tetragonal Cd3Hg2S3Te2 [I-4m2], ε_[001] = +1.2%, uniaxial
functional: HSE
calculated min. direct gap: 0.682 eV
E_strained − E_unstrained: 0.318 meV per atom
longitudinal stress in uniaxial tension (+) or compression (−): 0.322 GPa

ScIr2Al [Fm-3m]
functional: r²SCAN
calculated bandgap: 0.00 eV

tetragonal ordered Sn0.8Ge0.2Te [I4], under biaxial strain of +1% in the (001) plane
functional: GGA-PBEsol
calculated min. direct gap: 0.301 eV

rhombohedral ScCuS2 (scandium copper sulfide) [R-3m]
functional: GGA-PBEsol
V/N: 21.1 Å^3/atom
experimental value: ScCuS2 (P3m1): volume = 18.40 Å³/atom (diffraction)

trigonal TiWAlC (titanium tungsten aluminum carbide) [P-3m1]
functional: GGA-PBEsol
DOS within ~0.2 eV of E_F: 0.337 states/eV per atom

CHN5O3 [Cc], -0.8% uniaxial strain along [001]
functional: HSE06+D3
V/N: 11.3 Å^3/atom
experimental value: unstrained CHN5O3 (Cc): volume = 11.22 Å³/atom (173 K, diffraction)

CBr3F3Ge [C2/m]
functional: LDA
V/N: 20.9 Å^3/atom

hexagonal RuCo5Cu2 intermetallic [P-6m2], +3.38% shear, axes [11-20] and [0001]
functional: r²SCAN
DOS within ~0.2 eV of E_F: 0.849 states/eV per atom
spin polarization ratio near the Fermi energy: -52.12 %
maximum spin magnetic moment on a single atom: 1.854 Bohr magnetons

PtHgF6 [R-3]
functional: HSE
V/N: 15.1 Å^3/atom

KInO2 [R-3m]
functional: MACE-MPA-0 (machine-learned potential)
formation energy: -1.44 eV per atom

monoclinic YCoF5 (yttrium cobalt fluoride) [C2/c]
functional: HSE
maximum spin magnetic moment on a single atom: 2.793 Bohr magnetons

rhombohedral LuSF [R-3m], +2.25% shear, axes [0001] and [11-20]
functional: HSE
calculated bandgap: 3.35 eV